Within DFT-HSE06, a F-for-O substitution (site 2 of 6) in Mg1 O5 Sc1 Ta1 in No. 38 (1 out of 30) is found to have a calculated widest gap near the Fermi level of 4.524 eV, a calculated gap between filled and empty levels of 0.824 eV, a net spin moment of the cell of 1 μB and a largest spin moment on one atom of 0.327 μB.
TlSnCl3 in R-3 was studied in RS-DDH, where its calculated widest gap near the Fermi level equals 4.817 eV and its calculated gap between filled and empty levels equals 4.817 eV.
Within DD-r2SCANH, Pb2CdS3 in P-3m1 is found to have a calculated widest gap near the Fermi level of 1.441 eV and a calculated gap between filled and empty levels of 1.441 eV.
Within DD-RSH-CAM, Lu substituting for La in orthorhombic LaYO3 in Pnma (1 in 8) is found to have a calculated widest gap near the Fermi level of 7.912 eV and a calculated gap between filled and empty levels of 7.912 eV.
Within DFT-HSE06, SrCaSiO4 in P21/m is found to have a calculated widest gap near the Fermi level of 6.356 eV and a calculated gap between filled and empty levels of 6.356 eV.
Within DFT-HSE06, a Ca-for-Ti substitution in ramsdellite TiO2 in No. 62 (with 12.5% calcium) (remark: doubtful) is found to have a calculated widest gap near the Fermi level of 2.129 eV. In experiments on undoped TiO2 (phase not stated), the band gap is 3.2 eV (pure).
A neutral Zn-on-Mg antisite defect (site 1 of 3) in Mg5 O6 Zn1 in No. 123 (supercell of 48 atoms) was studied in DFT-HSE06, where its calculated widest gap near the Fermi level equals 4.618 eV and its calculated gap between filled and empty levels equals 4.618 eV.
A neutral Cl self-interstitial in Cl6 Cs2 Th1 in No. 164 (supercell of 27 atoms) was studied in DFT-HSE06, where its calculated widest gap near the Fermi level equals 5.050 eV, its calculated gap between filled and empty levels equals 0.721 eV, its net spin moment of the cell equals 1 μB and its largest spin moment on one atom equals 0.414 μB.
A Ge-for-N substitution in F2 N1 P1 in No. 36 (1 out of 8) was studied in HSE06+D3(BJ) (remark: doubtful), where its calculated widest gap near the Fermi level equals 1.997 eV.
Within r2SCAN0, Ag2 Bi1 Cs4 P1 in No. 38 is found to have a calculated widest gap near the Fermi level of 2.474 eV and a calculated gap between filled and empty levels of 2.474 eV.
Within LMBJ, reidite (ZrSiO4) in No. 88 is found to have a calculated widest gap near the Fermi level of 5.313 eV and a calculated gap between filled and empty levels of 5.313 eV. In the lab, ZrSiO4 (I41/amd) shows a band gap of 7.1 eV (estimate from synchrotron-excited luminescence spectra).
A Te-for-Se substitution (site 3 of 4) in Mg1 S1 Se2 Zn2 in No. 8 (1 out of 8) was studied in GW (G0W0 from r2SCAN), where its calculated widest gap near the Fermi level equals 2.930 eV and its calculated gap between filled and empty levels equals 2.930 eV.
Within DFT-HSE06, a neutral O vacancy (next to 1 Ti and 1 Zr) in ordered BaZr0.5Ti0.5O3 in No. 99 (supercell of 30 atoms) (remark: doubtful: the moment doesn't fit the electron count, so bands are partly filled on this k-mesh) is found to have a calculated widest gap near the Fermi level of 2.693 eV, a calculated gap between filled and empty levels of 0.000 eV, a net spin moment of the cell of 1.5 μB and a largest spin moment on one atom of 0.249 μB. When undoped BaZr0.5Ti0.5O3 (alloy, Pm-3m) is measured, the band gap is 3.3 eV (diffuse reflectance).
Within DFT-PBEsol, Ga1 S6 Y3 in No. 36 is found to have a calculated widest gap near the Fermi level of 1.907 eV and a calculated gap between filled and empty levels of 1.907 eV. In experiments on Ga1 S6 Y3 (Cmc21), the band gap is 2.88 eV (powder, optical absorption edge).
A Ga-for-Si substitution in andalusite (Al2SiO5) (1 out of 4) was studied in MS2, where its calculated widest gap near the Fermi level equals 3.683 eV and its calculated gap between filled and empty levels equals 1.390 eV. When undoped Al2SiO5 (andalusite, Pnnm) is measured, the band gap is 9.2 eV (300 K, normal-incidence specular reflectance).
Within DFT-PBEsol, Ba8 N1 O11 Sr4 in No. 5 is found to have a calculated widest gap near the Fermi level of 0.915 eV and a calculated gap between filled and empty levels of 0.349 eV.
brownmillerite-type Ca2Al2O5 was studied in HISS, where its calculated widest gap near the Fermi level equals 6.266 eV and its calculated gap between filled and empty levels equals 6.266 eV.
Within r2SCAN+D3(BJ)-ATM, La2C2N4O in C2/c is found to have a calculated widest gap near the Fermi level of 3.724 eV and a calculated gap between filled and empty levels of 3.724 eV.
Within r2SCAN+D4, Cs1 Lu1 Te2 in No. 166 is found to have a calculated widest gap near the Fermi level of 1.615 eV and a calculated gap between filled and empty levels of 1.615 eV.
A Pb-for-Tl substitution in F6 Pd1 Tl2 in No. 164 (1 out of 6) was studied in DFT-HSE06, where its calculated widest gap near the Fermi level equals 2.391 eV, its calculated gap between filled and empty levels equals 0.218 eV, its net spin moment of the cell equals 1 μB and its largest spin moment on one atom equals 0.234 μB.
Pb substituting for Ag (site 3 of 3) in Ag3Cu3P2S8 in P1 (1 in 6) was studied in PBE0 (remark: doubtful), where its calculated widest gap near the Fermi level equals 1.502 eV. When undoped Ag1.5Cu1.5PS4 (alloy, Pmn21) is measured, the band gap is 2.37 eV (diffuse reflectance).
Within DFT-HSE06, a N-for-O substitution (site 1 of 3) in O2 Si1 in No. 58 (with 6.25% nitrogen) is found to have a calculated widest gap near the Fermi level of 3.409 eV, a calculated gap between filled and empty levels of 2.928 eV, a net spin moment of the cell of 1 μB and a largest spin moment on one atom of 0.614 μB. Experiment gives undoped O2 Si1 (amorphous) a band gap of 8.8 eV (photoconductivity threshold taken as the gap).
A neutral S vacancy (site 3 of 4) in ordered Mg0.125Zn0.875S0.5Se0.5 in No. 156 (supercell of 48 atoms) was studied in DD-r2SCANH, where its calculated widest gap near the Fermi level equals 2.854 eV and its calculated gap between filled and empty levels equals 2.854 eV.
ordered Ga0.6Al0.4P0.8Sb0.2 in No. 8 was studied in DFT-HSE06, where its calculated widest gap near the Fermi level equals 1.421 eV and its calculated gap between filled and empty levels equals 1.421 eV.
A Co-for-Ru substitution in Ga2 Ru1 in No. 70 (1 out of 16) was studied in revPBE0 (remark: doubtful: the k-mesh, or the interpolation on it, may be too coarse), where its calculated widest gap near the Fermi level equals 0.770 eV and its calculated gap between filled and empty levels equals 0.770 eV. Experiment gives undoped Ga2 Ru1 (Fddd) a band gap of 0.42 eV (thermal gap).
Within r2SCAN+rVV10, Ta substituting for Ti in Sn2TiO4 in P42/mbc (1 in 4) is found to have a calculated widest gap near the Fermi level of 0.954 eV and a calculated gap between filled and empty levels of 0.000 eV. As measured, Sn2TiO4 (P42/mbc) has an optical gap of 1.5 eV (roughly, the onset of the photovoltage, at an unstated temperature, by surface photovoltage spectroscopy, on a powder).
Within DD-PBE0, ordered Cd0.5Zn0.5SiP2 in No. 82 is found to have a calculated widest gap near the Fermi level of 2.016 eV and a calculated gap between filled and empty levels of 2.016 eV.
Within DFT-HSE06, a Ba-for-Rb substitution in ordered Rb0.5K0.5Cl in No. 225 (1 out of 8) is found to have a calculated widest gap near the Fermi level of 6.122 eV and a calculated gap between filled and empty levels of 0.000 eV.
Within HLE16, a Ti-for-Bi substitution in mullite-type Bi2Al4O9 (1 out of 4) (remark: doubtful) is found to have a calculated widest gap near the Fermi level of 1.942 eV.
A neutral In vacancy (site 4 of 6) in Al1 As5 In6 P2 in No. 8 (supercell of 42 atoms) was studied in DFT-HSE06, where its calculated widest gap near the Fermi level equals 0.417 eV and its calculated gap between filled and empty levels equals 0.000 eV.
Within DFT (LDA), Mo1 S6 W2 in No. 1 is found to have a calculated widest gap near the Fermi level of 0.960 eV and a calculated gap between filled and empty levels of 0.960 eV.
Within DD-r2SCANH, Ge2 N2 O1 in No. 8 is found to have a calculated widest gap near the Fermi level of 5.609 eV and a calculated gap between filled and empty levels of 5.609 eV.